Ag3Ga2P3 in P1
functional: r2SCAN+rVV10
cell volume per atom: 19.0 A^3/atom

ZnCoBaAs2 in I-4m2, #119
functional: DFT-PBEsol
theoretical density: 6.80 g/cm³
energy relative to competing phases: 148 meV atom⁻¹
density of states at the Fermi level: 0.68 per eV per atom

SnMn4 in I4/m, #87
functional: DFT-r2SCAN
site magnetic moment (max.): 3.78 μB
μ_0M: 0.00 T
absolute value of the spin polarization at E_F: 0.00 %
energy advantage of parallel spin alignment over the best alternative arrangement: -112 meV per magnetic atom

ZrPd2CoO6 in Pmc2_1, #26
functional: r2SCAN+U
theoretical density: 6.61 g/cm³
energy relative to competing phases: 101 meV atom⁻¹
density of states at the Fermi level: 0.11 per eV per atom

LiMnAs in P4/nmm
functional: DFT-r2SCAN
bulk modulus B: 43 GPa

RuNbCrSe6 in P-1, #2
functional: r2SCAN+rVV10
remark: the magnetic order is undecided
site magnetic moment (max.): 2.67 μB
μ_0M: 0.00 T
absolute value of the spin polarization at E_F: 0.00 %
energy advantage of parallel spin alignment over the best alternative arrangement: -3 meV per magnetic atom

MoHfZnO6 in P2/c, #13
functional: DFT-r2SCAN
calculated minimum direct band gap: 2.65 eV

PdGeTeO6 in P312, #149
functional: DFT-r2SCAN
theoretical density: 6.50 g/cm³
energy relative to competing phases: 30 meV atom⁻¹
cohesive energy per atom: 4.15 eV atom⁻¹

La3Mn2Os3O14 in C2
functional: r2SCAN+U
magnetization M: 0.00 μB/atom

Fe3GaGe2 in P6/mmm
functional: DFT-r2SCAN
theoretical density: 7.29 g/cm³
energy relative to competing phases: 1 meV atom⁻¹
cohesive energy per atom: 4.18 eV atom⁻¹
density of states at the Fermi level: 0.30 per eV per atom

MoO3 in Cmcm, #63, no spin
functional: r2SCAN+rVV10
cell volume per atom: 14.1 A^3/atom
expt.: MoO3 (Pnma): volume = 12.68 Å³/atom (diffraction)

Ta3S2 in I4/mmm, #139
functional: DFT-r2SCAN
theoretical density: 11.16 g/cm³
cohesive energy per atom: 6.69 eV atom⁻¹
density of states at the Fermi level: 0.343 per eV per atom

Ti5Mg5La6O24 in P-1, #2
functional: DFT-r2SCAN
theoretical density: 5.51 g/cm³
energy relative to competing phases: 58 meV atom⁻¹
cohesive energy per atom: 6.52 eV atom⁻¹

ordered Zr0.5Ti0.5O2 in Cmcm, #63
functional: DFT-r2SCAN
theoretical density: 4.08 g/cm³
energy relative to competing phases: 165 meV atom⁻¹
cohesive energy per atom: 6.99 eV atom⁻¹
expt.: Zr0.5Ti0.5O2 (orthorhombic, Pbcn): density = 5.15 g/cm³ (theoretical density from unit cell)

SnGeS3(103) surface in Pnma, #62
functional: r2SCAN+rVV10
surface energy per unit area: 0.22 J/m²

Os2MgO6 in Pnn2, #34
functional: DFT-HSE06
ΔH_f: -1.33 eV atom⁻¹

Pb4Mn19As10 in P-3m1, #164
functional: DFT-r2SCAN
theoretical density: 6.85 g/cm³
cohesive energy per atom: 3.33 eV atom⁻¹
density of states at the Fermi level: 0.40 per eV per atom

Ir3WSi4 in Pmc2_1, #26
functional: DFT-r2SCAN
theoretical density: 12.88 g/cm³
energy relative to competing phases: 108 meV atom⁻¹
cohesive energy per atom: 6.51 eV atom⁻¹
density of states at the Fermi level: 0.33 per eV per atom

La2Ni2Se5 in Cmc21
functional: r2SCAN+rVV10
theoretical density: 6.40 g/cm³
energy relative to competing phases: 82 meV atom⁻¹
cohesive energy per atom: 4.92 eV atom⁻¹

Zn5O4 in P-4m2, #115
functional: DFT-r2SCAN
magnetization M: 0.00 μB/atom

CrVGe2 in C2/m, #12
functional: DFT-r2SCAN
ΔH_f: -0.09 eV atom⁻¹

CuGd3O6 in P-1, #2
functional: r2SCAN+U
shear modulus μ: 59 GPa
E: 155 GPa

Cs3GeTeS3 in C2/m
functional: DFT-r2SCAN
ΔH_f: -1.08 eV atom⁻¹

Ga3CoCr6 in P4/mmm, #123, double counting: fixed, bands: pbesol, kelvin: 600
functional: PBEsol+DMFT at 600 K with a fixed double counting
magnetic-ion share of the DMFT DOS at the gap edge where that share is smaller (0 if gapless or if a wide band sets the gap): 0.00 %